With GGA-PBEsol, we obtain for trigonal C2 Si1 W1 in No. 156 ((0001) plane strained biaxially by +1.5%) a theoretical band-gap energy of 0.0 eV.
Calculations on cubic Ga1 Li2 Pt1 in No. 216 ((110) plane strained biaxially by -3%) with optB88-vdW yield a theoretical band-gap energy of 0.0 eV.
With HSE06@PBE, we obtain for orthorhombic Hf1 O4 Sn1 in No. 65 (applied [010]–[001] shear of +3%) a theoretical band-gap energy of 4.2 eV.
With GGA-PBEsol, we obtain for a sheet of Bi3SbSe2Te4 a theoretical band-gap energy of 0.9 eV.
With HSE06 hybrid DFT, we obtain for tetragonal La1 Li1 Nb2 O7 in No. 119 a theoretical band-gap energy of 3.1 eV.
With HSE06 hybrid DFT, we obtain for a 2D sheet of Se1 Te1 Zr1 (cell parameters taken from MoSeTe) a theoretical band-gap energy of 0.0 eV.
In the lab, PbS (Fm-3m) shows a band gap of 0.41 eV (powder, diffuse reflectance). With GW (G₀W₀@LDA), we obtain for galena (lead sulphide) a theoretical band-gap energy of 0.8 eV.
As measured, unstrained TiO2 (phase not stated) has a band gap of 3.03 eV (0 K, direct). With optB86b-vdW, we obtain for orthorhombic titanium(IV) oxide in No. 29 (cell parameters taken from HfO2) a theoretical band-gap energy of 1.9 eV.
Calculations on tetragonal C1 Hf1 N1 Ti1 in No. 123 (biaxially strained by +2% in the (001) plane, cell otherwise fixed) with AM05 yield a theoretical band-gap energy of 0.0 eV.
With HSE06@PBE, we obtain for monoclinic Al1 Ga1 In1 N3 in No. 8 ((010) plane strained biaxially by -1.2%) a theoretical band-gap energy of 2.4 eV.
Calculations on CaMgOS in R3m (at 5 GPa) with HSE06@PBE yield a theoretical band-gap energy of 3.4 eV.
Calculations on trigonal Ga1 In1 S1 Se1 in No. 156 with HSE06@PBE yield a theoretical band-gap energy of 1.2 eV.
With GW (G₀W₀@PBE), we obtain for monoclinic Nb1 O8 Ta1 Y2 in No. 3 a theoretical band-gap energy of 5.3 eV.
Calculations on cubic perovskite caesium calcium fluoride in No. 221 with GGA-PBEsol yield a theoretical band-gap energy of 7.1 eV.
With WC, we obtain for trigonal Hg1 S1 Te1 Zn1 in No. 156 (external pressure of 4.5 GPa) a theoretical band-gap energy of 0.0 eV.
With HSE06@PBE, we obtain for monoclinic Ge2 N4 Si1 in No. 11 ((001) plane strained biaxially by +2%) a theoretical band-gap energy of 4.3 eV.